Calculated properties

At the r2SCAN, harmonic level, Ba2PtAg (space group Amm2) shows a r2SCAN wavenumber of the lowest Γ-point optical phonon (negative when imaginary) of 52 cm-1, a r2SCAN frequency of the highest-lying Γ phonon before the LO-TO correction of 110 cm-1, a softest cell-doubling zone-boundary phonon in r2SCAN (imaginary frequencies given as negative) of 28 cm-1, a phonon ω_min (r2SCAN, negative if imaginary, else 0) of 0 cm-1, a maximum phonon frequency (r2SCAN) of 113 cm-1 and a mean vibrational frequency from the r²SCAN functional of 70 cm-1. At the r2SCAN level, B1 CsH shows a mean atomic volume of 32.4 Å^3/atom. In experiments on CsH (Fm-3m), the volume is 32.40 Å³/atom (diffraction). According to the study of doping limits (r2SCAN+rVV10, against HSE06's band edges), orthorhombic Ba2ZnAs2 (space group #72) has a Fermi-level limit for hole doping, measured upward from the top of the valence band of -0.37 eV and an upper limit of the Fermi level under n-type doping, measured down from the CBM of 0.16 eV. At the r2SCAN level, rhombohedral Nd4Ni2PbSb3 (space group #160) shows an E_form of -0.96 eV/atom. At the r2SCAN level, cubic Th3ZrO8 (space group #221) shows a net spin moment of 0.00 μB/atom. According to VASP (PBEsol with hybrid band edges), CuI, doped with 10^18.3 cm⁻³ Li, grown at 225 °C with anion share 0.7 has a log10 of the p-type carrier density in 1/cm³ of 18.65 and a log10(compensating charge concentration [cm^-3]) of 16.85. At the r2SCAN level, Mg3IrPd2 (space group Cmmm) shows an E_form of -0.62 eV/atom. According to HSE06+D3, monoclinic SnS2Cl2 (space group #14) has a calculated band-gap energy of 2.49 eV. According to r2SCAN, cubic NaBaH3 (space group #221) has a net spin moment of 0.00 μB/atom. According to our DFT code (PBE), the Σ5(210) grain boundary in silver with co-segregated boron and yttrium has an interfacial work of separation of 1.68 J/m^2 and an excess free volume per unit boundary area of 1.01 Å. At the r2SCAN+rVV10 level, the (001) facet of zavaritskite (BiOF) shows an ionisation energy of 6.96 eV. According to PBE, orthorhombic Y3Cu4Si4 (space group #71) (compare: mixture) has a V_atom (PBE) of 16.94 Å^3/atom and a GGA-PBE formation energy E_form of -0.653 eV/atom. According to r2SCAN+rVV10, orthorhombic YTe5 (space group #42) (spin polarisation off) has an E_form of -0.59 eV/atom. At the r2SCAN+rVV10 level, orthorhombic Ce4B2C3N (space group #38) shows a net spin moment of 0.00 μB/atom. According to VASP (PBEsol, Makov-Payne), threefold vacancy beside Al in HfO2 at Δμ(O) = −2 eV has a trap depth of the first electron of 0.746 eV, a defect relaxation energy for the first captured electron of 1.03 eV, an optical trap energy of the first electron of 1.78 eV and an Eb of 1.27 eV. According to HSE06, cubic Hg3S2F2 (space group #199) has a calculated minimum direct band gap of 3.38 eV. According to PBE, NiAs-type IrSb has a net spin moment of 0.00 μB/atom. At the r2SCAN level, monoclinic La2Ni2Zn (space group #15) shows a density of 7.51 g/cc, an E_hull (compound itself excluded from the hull) of -2 meV/atom, a cohesive energy of 4.05 eV/atom and a D(EF) of 0.66 per eV per atom. According to r2SCAN, trigonal Ni31Ge6Si6 (space group #150) has a density of 8.51 g/cc, a cohesive energy of 4.89 eV/atom and a D(EF) of 0.615 per eV per atom. At the r2SCAN level, In(SO4)(OH) (space group Cc) shows an EST(h⁺) of 1.04 eV and a self-trapped hole (STH) level above Ev of 2.69 eV. At the band alignment in G0W0 (on r2SCAN's bands) level, a (001)-oriented monoclinic Zn2P2S6 surface (space group #12) shows an ionization energy (G0W0) of 7.20 eV and an E_vac − E_CBM (G0W0, most stable face) of 3.80 eV. According to r2SCAN, ZnIn2Te2O10 (space group P42/mnm) has a r2SCAN-calculated ε_inf of 4.11. According to r2SCAN, Rb2Zn3S4 (space group Ibam) has an E_form of -1.16 eV/atom. According to r2SCAN, tetragonal Rb2CF6 (space group #81) has a calculated band-gap energy of 5.64 eV.